When SnSiO4 (P21/c) (+1.2% biaxial strain in the (001) plane) is calculated with rigid-ion Morse (force field), the cell volume per atom is 10.2 Å³ per atom.
When FeNi₃Si₂ (P3̄m1) is calculated with PBEsol, the calculated Eg is 0.00 eV.
When PbO (P4/nmm) is calculated with rVV10, the B0 is 32 GPa. As measured, it has a bulk modulus of 23.1 GPa (powder, high-pressure X-ray diffraction).
When Pb₂ZrTiO₆ (Amm2) is calculated with MACE-MPA-0 (machine-learned potential) (remark: doubtful: it relaxed to a cell whose proportions differ from the given one's by over 8%), the ΔEf is -2.52 eV atom⁻¹.